{"formula": "TlIn2P3", "sg": "I-4m2", "xc": "r2SCAN+D3(BJ)", "volume [Å3/atom]": 25.9}
{"formula": "Sc2Ru3Cu3C2", "sg": "P-4m2", "xc": "WC", "average DOS within approximately ±0.2 eV of the Fermi level [states/eV per atom]": 0.339}
{"formula": "hcp Ti", "case": "uniaxially strained by +0.5% along [1-100]", "xc": "MEAM (force field)", "volume [Å3/atom]": 17.6, "lab value": "unstrained Ti (P63/mmc): volume 17.66 Å³/atom (diffraction)"}
{"formula": "CdO", "sg": "Fm-3m", "xc": "DFT (PBE)", "ΔHf [eV per atom]": -1.02, "lab value": "formation enthalpy -61.7 kcal/mol (monteponite, 298 K)"}
{"formula": "Mg14ZnAl", "sg": "Amm2", "xc": "PET-OMat-S (machine-learned potential)", "volume [Å3/atom]": 21.7}
{"formula": "Dy2IrNi", "sg": "Fm-3m", "case": "+1% uniaxial strain along [001]", "xc": "DFT (PBEsol)", "volume [Å3/atom]": 18.7}
{"formula": "TaGe", "sg": "I41md", "xc": "PET-OMat-S (machine-learned potential)", "volume [Å3/atom]": 18.1}
{"formula": "1T-HfS2", "sg": "P-3m1", "xc": "rev-vdW-DF2", "volume [Å3/atom]": 21.8}
{"formula": "BaY2Cr2O7", "sg": "C2/m", "xc": "PBE+U", "volume [Å3/atom]": 12.8}
{"formula": "SnZnTe2", "sg": "I4/mcm", "xc": "DFT (PBE)", "average DOS within approximately ±0.4 eV of the Fermi level [states/eV per atom]": 0.454}
{"formula": "Au2Ge2Te5", "sg": "P-3m1", "xc": "PET-OMat-S (machine-learned potential)", "volume [Å3/atom]": 26.1}
{"formula": "rutile GeO2", "sg": "P42/mnm", "xc": "DFT (PBE)", "K0 [GPa]": 203, "lab value": "bulk modulus 265 GPa (rutile type, K' fixed at 4, high-pressure X-ray diffraction)"}
{"formula": "Ti2Zn", "sg": "I4/mmm", "case": "lattice parameters set to Hf2Zn values", "xc": "DFT (PBE)", "K0 [GPa]": 42}
{"formula": "Zr4PtZn", "sg": "C2/m", "case": "biaxially strained by +2% in the (001) plane, cell otherwise fixed", "xc": "DFT (PBEsol)", "average nearest-neighbor distance ⟨dNN⟩ [Å]": 2.907, "minimum first-shell distance around Zn [Å]": 2.909, "maximum distance from Zn to its first-shell neighbors [Å]": 2.930}
{"formula": "ZrCd2", "sg": "I4/mmm", "case": "ε_biax = -1.5% in the (001) plane", "xc": "DFT (PBEsol)", "remark": "without LO-TO splitting", "highest optical phonon frequency at Γ [cm^-1]": 161}
{"formula": "Pb2AlNbO6", "sg": "P4/mmm", "case": "+2.4% biaxial strain in the (110) plane", "xc": "DFT (PBEsol)", "volume [Å3/atom]": 12.5}
{"formula": "alpha-Ga2O3", "sg": "R-3c", "case": "ε_biax = -0.5% in the (0001) plane", "xc": "DFT-LDA", "calculated lowest direct bandgap [eV]": 2.495, "lab value": "unstrained Ga2O3 (α (corundum), R-3c): smallest direct gap 5.3 eV"}
{"formula": "ordered W0.5Mo0.5S1.5Se0.5", "sg": "P3m1", "xc": "PET-MAD-S 1.6+D3(BJ) (machine-learned potential)", "volume [Å3/atom]": 18.5}
{"formula": "ordered Tb5Mn3In1.5Al0.5", "sg": "R3", "xc": "DFT (PBE)", "lattice parameter a [Å]": 13.97, "cell parameter along the c axis [Å]": 8.594}
{"formula": "MnFe2CoNi8", "sg": "P4/mmm", "case": "uniaxially strained by -4.5% along [001]", "xc": "MEAM (force field)", "elastic strain energy [meV per atom]": 12.72, "uniaxial stress (tension positive) [GPa]": -7.795}
{"formula": "Ti2Ru4RhAl3", "sg": "P4mm", "case": "ε_biax = -1.5% in the (110) plane", "xc": "DFT (PBEsol)", "lattice parameter a [Å]": 3.011, "cell parameter along the c axis [Å]": 14.70, "calculated density [g/cm3]": 8.521, "average nearest-neighbor distance ⟨dNN⟩ [Å]": 2.547, "minimum first-shell distance around Rh [Å]": 2.587, "maximum distance from Rh to its first-shell neighbors [Å]": 3.011}
{"formula": "ordered GaTe0.5Se0.5", "sg": "P-3m1", "case": "ε_biax = -1% in the (0001) plane", "xc": "PBE+D3(BJ)", "volume [Å3/atom]": 26.8}
{"formula": "chalcopyrite AgGaSe2", "case": "ε_biax = -3.6% in the (001) plane", "xc": "DFT (PBE)", "volume [Å3/atom]": 25.2, "lab value": "unstrained AgGaSe2 (I-42d): volume 24.26 Å³/atom (diffraction)"}
{"formula": "ZrSiGe2O8", "sg": "P-1", "xc": "MACE-MPA-0 (machine-learned potential)", "ΔHf [eV per atom]": -2.36}
{"formula": "CsCl-type LiAu", "sg": "Pm-3m", "case": "ε_biax = +1% in the (111) plane", "xc": "r2SCAN meta-GGA", "remark": "doubtful", "lattice parameter a [Å]": 3.094, "average nearest-neighbor distance ⟨dNN⟩ [Å]": 2.651, "minimum first-shell distance around Li [Å]": 2.651, "maximum distance from Li to its first-shell neighbors [Å]": 2.689}
{"formula": "NbRuCoAl", "sg": "P4mm", "case": "uniaxially strained by +2% along [001]", "xc": "DFT (PBEsol)", "softest optical mode frequency at q = 0 (negative if unstable) [cm^-1]": 159.2}
{"formula": "fluorite-type LuH2", "sg": "Fm-3m", "xc": "vdW-DF-cx", "calculated band gap [eV]": 0.00, "lab value": "band gap 0 eV (cubic fluorite, metallic, no gap)"}
{"formula": "W3Hf5Si6Ge2", "sg": "Pmm2", "xc": "DFT (PBEsol)", "calculated density [g/cm3]": 11.01, "average nearest-neighbor distance ⟨dNN⟩ [Å]": 2.638, "lattice parameter a [Å]": 3.213, "b lattice parameter [Å]": 8.109, "cell parameter along the c axis [Å]": 10.18, "mean Hf-site bond distance (CN = 12) [Å]": 2.913}
{"formula": "Rb2InCuCl6", "sg": "Fm-3m", "case": "ε_biax = +2.4% in the (001) plane", "xc": "DFT (PBEsol)", "calculated band gap [eV]": 0.28}
{"formula": "Zr4Co2B", "sg": "Fd-3m", "xc": "DFT (PBE)", "maximum spin magnetic moment on a single atom [μB]": 0.000}
{"formula": "LaYO3", "sg": "P3m1", "case": "at 5 GPa", "xc": "DFT (PBEsol)", "remark": "without LO-TO splitting", "highest optical phonon frequency at Γ [cm^-1]": 507}
{"formula": "ordered Zr0.75Ti0.25Si", "sg": "Pm", "xc": "PET-OMAD-S (machine-learned potential)", "K0 [GPa]": 138}